MgIrZn, (110)-oriented slab, ≈9 Å thick, Mg → In substitution at the outermost Mg sites | WC | electron work function: 4.7 eV
VGaO3 (P63/mmc, no. 194), (10-10) facet, 8.2 Å thin film | PBEsol+DMFT | theoretical band-gap energy: 1.7 eV
arsenopyrite-type FeAsSe, (010) facet, 11.6 Å thin film | DFT-HSE06 | theoretical band-gap energy: 0.4 eV; vs experiment: bulk FeAsSe (arsenopyrite type, P21/c): band gap = 0.6 eV (ceramic, thermal gap, from data at 600-900 K, resistivity versus temperature)
MnFeCoPd (P4mm), (110) surface, 3.8 Å film | DFT-PBEsol | electron work function: 4.8 eV
Sc2BiSe (R-3m, no. 166), (10-10) facet, 4.6 Å thin film | r²SCAN+D3(BJ) (remark: doubtful) | electron work function: 4.2 eV
LiTl2GaF6 (P-3m1, no. 164), (11-20) facet, 5.9 Å thin film | HSEsol | theoretical smallest valence-to-conduction band gap at the same k-point: 5.934 eV
ST12 Ge, Sn_Ge (site 1 of 2), 1/48 substitution | DFT-r2SCAN | substitution energy E_sub: 0.4 eV
Sc6Sn2N (Fm-3m, no. 225), (111) facet, 10.3 Å thin film | HSE12 | electron work function: 3.8 eV
Rh4Ni5 (I4/mmm, no. 139), (100) facet, 7.7 Å thin film | DFT-HSE06 | theoretical band-gap energy: 0.0 eV
Fe8Si (I4/mmm, no. 139) | DFT-r2SCAN | electronic density of states near the Fermi level (within about 0.2 eV): 0.759 states/eV per atom | spin polarization near the Fermi level: -52.04 % | largest atomic spin magnetic moment: 2.400 μ_B
GaAl5P4As2 (P3m1, no. 156), Pb_Ga, 1/4 substitution | DFT-PBEsol | theoretical maximum gap around the Fermi energy: 0.542 eV | theoretical gap between the highest occupied and lowest unoccupied levels: 0.000 eV
Sc2CS (P63/mmc), (11-20) surface, 8.5 Å film | DFT-r2SCAN | ionization energy: 4.2 eV
BaTlAs (P3m1, no. 156), (11-20) facet, 6.9 Å thin film | DFT-r2SCAN | ⟨d_NN⟩: 2.962 angstrom | film thickness (nucleus to nucleus): 4.797 angstrom | shortest interatomic distance: 2.811 angstrom
perovskite YRuO3 | DFT-HSE06 (remark: doubtful) | theoretical band-gap energy: 1.2 eV; vs experiment: band gap = 0.07 eV (temperature dependence of resistivity)
Ti2NbWCo2 (I4/mmm, no. 139) | HSEsol | electronic density of states near the Fermi level (within about 0.4 eV): 0.633 states/eV per atom
SnSSe (P2/m, no. 10), free-standing 2D crystal, 1 layer thick | HSE06+D3 | ionization energy: 6.8 eV
Sc4Ir2Si, (0001) film, about 15 Å thick (on the ordered crystal's own axes), with Ti for the outermost Sc | DFT-PBEsol | electron work function: 3.2 eV
Mg2VI6 (C2/m, no. 12), free-standing 2D crystal, 1 layer thick | HSE06+D3(BJ) | ionization energy: 6.4 eV
ScV4Al8 (I4/mmm), neutral Al vacancy (12-fold site), 26-atom cell | DFT-HSE06 | electronic density of states near the Fermi level (within about 0.4 eV): 0.436 states/eV per atom
TiV2Ru (F-43m, no. 216), neutral antisite vanadium on the Ru sublattice, 32-atom supercell, referenced to the pure elements | DFT-r2SCAN | defect formation enthalpy ΔH_f: 1.2 eV
WMo3S4Se2Te2 (P3m1, no. 156) | vdW-DF2 | theoretical gap between the highest occupied and lowest unoccupied levels: 0.000 eV
Al5GaAsP5 (R3, no. 146) | B1WC | median energy of optical transitions: 5.585 eV
RaBe2P2 (I4/mmm, no. 139) | PET-MAD-S 1.6 (machine-learned potential) | arithmetic mean of the Voigt and Reuss shear moduli: 40.03 GPa | VRH-averaged elastic modulus E: 98.84 GPa | second-order elastic constant C11: 134.7 GPa | second-order elastic constant C12: 15.18 GPa | second-order elastic constant C13: 36.72 GPa | second-order elastic constant C33: 111.8 GPa
Ba6PtAu2P (R3, no. 146), V_Au (q = 0) (site 2 of 2), 40-atom supercell, referenced to the pure elements | DFT-PBEsol | defect formation enthalpy ΔH_f: 1.0 eV
CsTcCl6 (R-3m, no. 166), Rb_Cs, 1/4 substitution | optB88-vdW (remark: doubtful: the average over energy may be far from the value at the Fermi level itself, and can even change the other way) | electronic density of states near the Fermi level (within about 0.4 eV): 0.862 states/eV per atom
KCNS, (010)-oriented slab, ≈13 Å thick, S → Se substitution at the outermost S sites | DFT-PBEsol | ionization energy: 5.9 eV
ZrTiFe2Ir2Al2 (P-4m2, no. 115) | r²SCAN+rVV10 | theoretical maximum gap around the Fermi energy: 0.560 eV | theoretical gap between the highest occupied and lowest unoccupied levels: 0.560 eV
Hf4Zn5GaAl6 (Fmmm, no. 69), middle pair | optB88-vdW (remark: doubtful: the average over energy may be far from the value at the Fermi level itself, and can even change the other way) | electronic density of states near the Fermi level (within about 0.4 eV): 0.272 states/eV per atom
Ta4V4FeCo3 (P422, no. 89) | MACE-MPA-0 (machine-learned potential) | bulk elastic modulus: 185 GPa
ordered Cd0.8Hg0.2Te (I-4m2, no. 119) | MACE-MPA-0 (machine-learned potential) | second-order elastic constant C44: 17.91 GPa | Poisson's ratio (Voigt–Reuss–Hill average): 0.338 | polycrystalline longitudinal sound velocity: 2.939 km s⁻¹ | polycrystalline transverse sound velocity: 1.456 km s⁻¹ | Debye temperature from elastic constants: 146.2 K
CsO3Br (R3m, no. 160), (11-20) facet, 6.4 Å thin film | DFT-r2SCAN | ionization energy: 6.7 eV
TiTa5Pt2 (P-4m2, no. 115) | HSE12s | electronic density of states near the Fermi level (within about 0.4 eV): 0.630 states/eV per atom